First-principles data

With PBEsol, we obtain for ScGa2AlN4 [I-4] an average volume per atom of 12 A^3/atom.

Calculations on Mo3RuN4 [P-3m1] with PET-MAD-S 1.6 (machine-learned potential) yield an average volume per atom of 10 A^3/atom.

Calculations on B1 Hf2 Ru6 [Fm-3m] with PBEsol yield an average volume per atom of 14 A^3/atom.

Calculations on Al4 As1 Sb3 [Pmm2] with PET-OMat-S (machine-learned potential) yield an average volume per atom of 28 A^3/atom.

Calculations on Ba3 Se9 Sr1 Ta2 [P-3m1] with PBEsol yield an average volume per atom of 30 A^3/atom.

With r2SCAN+rVV10, we obtain for Ag2 Co1 Cu2 [P3m1] (at 16 GPa) an average volume per atom of 14 A^3/atom.

Experiment gives Sb2Te3 (R-3m) a volume of 31.24 Å³/atom (diffraction). With optB86b-vdW, we obtain for Sb2Te3 (antimony telluride) [P-3m1] an average volume per atom of 33 A^3/atom.

Calculations on GaGeO3 [P-31m] (-1.2% uniaxial strain along [11-20]) with SevenNet-0 (machine-learned potential) yield an average volume per atom of 13 A^3/atom.

Calculations on Ag2 Cd1 Se3 Si1 Te1 [Cm] (biaxial ε∥ = -1.5%, (100) plane) with SOGGA yield an average volume per atom of 25 A^3/atom.

With r2SCAN, we obtain for Cd1 Pd6 Pt3 Tl2 [C2/m] an average volume per atom of 16 A^3/atom.

Experiment gives InS (Pnnm) a volume of 23.29 Å³/atom (diffraction). Calculations on InS [Pnnm] with vdW-DF2 yield an average volume per atom of 28 A^3/atom.

Calculations on SrMgZn [P4/nmm] with PET-OMat-S (machine-learned potential) yield an average volume per atom of 29 A^3/atom.

With PET-OMat-S (machine-learned potential), we obtain for Ru2 V1 Zr1 [P4/mmm] an average volume per atom of 16 A^3/atom.

Calculations on Mg6 S5 Se1 [P-62m] with PBEsol yield an average volume per atom of 18 A^3/atom.

Calculations on In3SbTe2 [C2/m] with r2SCAN yield an average volume per atom of 29 A^3/atom.

Calculations on Cs2GeP2 [Ibam] with r2SCAN yield an average volume per atom of 35 A^3/atom.

Calculations on Cu2 In4 P1 Sb1 Te4 [C222] with PET-OMat-S (machine-learned potential) yield an average volume per atom of 31 A^3/atom.

Calculations on O12 Ta2 Y5 [C2/m] with r2SCAN yield an average volume per atom of 13 A^3/atom.

With r2SCAN+SOC, we obtain for As1 Ge5 Ta3 [C2] an average volume per atom of 16 A^3/atom.

As measured, PdCu (Pm-3m) has a volume of 13.34 Å³/atom (diffraction). With PBEsol+SOC, we obtain for CsCl-type PdCu an average volume per atom of 13 A^3/atom.

With vdW-DF2, we obtain for C2 Si1 Ta3 [P6_3/mmc] an average volume per atom of 14 A^3/atom.

Calculations on Ni1 Pt1 W1 [I4mm] with HSE06 yield an average volume per atom of 14 A^3/atom.

Calculations on BaCaIn2Al2Te8 [P422] (-3% biaxial strain in the (001) plane) with OFR2 yield an average volume per atom of 33 A^3/atom.

Experiment gives S (Fddd) a volume of 25.76 Å³/atom (298 K, diffraction). With BEEF-vdW, we obtain for S (sulfur) [Cmme] an average volume per atom of 29 A^3/atom.

Experimentally, unstrained MoNi4 (I4/m) has a volume of 11.66 Å³/atom (diffraction). With r2SCAN, we obtain for D1a MoNi4 (biaxial ε∥ = +3%, (001) plane) an average volume per atom of 12 A^3/atom.

With PET-MAD-S 1.6 (machine-learned potential), we obtain for Nb6PtSn [Pm-3] an average volume per atom of 18 A^3/atom.

With optPBE-vdW, we obtain for Si5Sn [P3m1] an average volume per atom of 23 A^3/atom.

Calculations on Cl1 Cs1 F6 [R-3m] (uniaxial strain ε = +2% along [11-20]) with LDA yield an average volume per atom of 16 A^3/atom.

Experimentally, AgAlO2 (Pna21) has a volume of 12.73 Å³/atom (diffraction). Calculations on β-silver aluminate with PET-OMat-S (machine-learned potential) yield an average volume per atom of 13 A^3/atom.

Calculations on P1 Pd1 Sr1 [P-6m2] with SevenNet-0 (machine-learned potential) yield an average volume per atom of 22 A^3/atom.

Calculations on As1 I1 Te1 [P6_3mc] with r2SCAN+D3(BJ) yield an average volume per atom of 32 A^3/atom.

Experimentally, unstrained SnO2 (P42/mnm) has a volume of 11.92 Å³/atom (diffraction). With PBEsol, we obtain for rutile SnO2 [P42/mnm] (-3% uniaxial strain along [001]) an average volume per atom of 12 A^3/atom.